Computed values

BaSrTi2O6 (Fm-3m) by RPBE → heat of formation -2.9 eV per atom
rock-salt AgF by BEEF-vdW, with its ensemble's spread → heat of formation -1.1 eV per atom; vs experiment: formation enthalpy = -205 kJ/mol (at 298 K, from a thermochemical table)